DFT results

As4 Cd1 Ga2 Si1 [I-42m, no. 121]
functional: PBEsol
volume: 23 Å³/atom

Al2 Cu1 Mo4 Nb1 [Pm, no. 6]
functional: PBEsol
volume: 15 Å³/atom

Co1 Ge2 Nd1 [Cmcm, no. 63]
functional: SevenNet-l3i5 (machine-learned potential)
volume: 19 Å³/atom

CdZnO2 [Pna21]
functional: PBEsol
volume: 14 Å³/atom

ilmenite-type zinc metasilicate [R-3, no. 148]
functional: HSE06
volume: 9 Å³/atom
expt.: ZnSiO3 (C2/c): volume 11.05 Å³/atom (diffraction)

Ag3 Cu2 [P4mm, no. 99]
functional: EAM (force field)
volume: 15 Å³/atom

Pd1 Pt1 Se2 Te2 [Pc, no. 7]
functional: r²SCAN
volume: 22 Å³/atom

Ba2 Ni1 O6 U1 [Fm-3m, no. 225]
functional: HSE06
volume: 14 Å³/atom

Al1 Cu2 Ti1 [P6_3/mmc, no. 194]
functional: EAM (force field)
volume: 15 Å³/atom
expt.: Al1 Cu2 Ti1 (Fm-3m): volume 13.66 Å³/atom (diffraction)

Ag3 Al2 B2 Na1 S8 [C2, no. 5]
functional: MACE-MPA-0 (machine-learned potential)
volume: 19 Å³/atom

In3Ga3STe5 [Cm]
functional: rVV10
volume: 32 Å³/atom

Ni2 Sc2 Si1 [C2/c, no. 15]
functional: PBEsol
volume: 15 Å³/atom

ordered MnAlSi0.75Ge0.25 [I4mm, no. 107]
functional: PET-OMat-S (machine-learned potential)
volume: 14 Å³/atom

ordered NbRhAs0.5P0.5 [P2_1/m, no. 11]
functional: BEEF-vdW
volume: 15 Å³/atom

Au1 Co1 Sn4 [P4/mmm, no. 123]
functional: MACE-MPA-0 (machine-learned potential)
volume: 23 Å³/atom

Ca1 Hf1 Ir1 [P4/nmm, no. 129]
functional: PET-OMat-S (machine-learned potential)
volume: 25 Å³/atom

Cd2 O1 Se1 [Cmc2_1, no. 36]
functional: PBEsol
volume: 20 Å³/atom

La2AgSi3 [P-6m2]
functional: MACE-MPA-0 (machine-learned potential)
volume: 23 Å³/atom

ordered GaSe0.75S0.25 [Pmc2_1, no. 26]
functional: r2SCAN+D3(BJ)
volume: 24 Å³/atom

Ag2 Pt3 [R-3m, no. 166]
functional: PBEsol
volume: 15 Å³/atom

Ag1 Cu1 O4 Sc2 [C2/m, no. 12]
functional: PBEsol
volume: 13 Å³/atom

Ti5Nb2 [C2/c]
functional: r²SCAN
volume: 18 Å³/atom

Co1 Si1 Zr1 [P4/nmm, no. 129]
functional: r2SCAN+rVV10
volume: 15 Å³/atom

ordered MoSe1.6Te0.4 [Cm, no. 8]
functional: r2SCAN+D3(BJ)
volume: 22 Å³/atom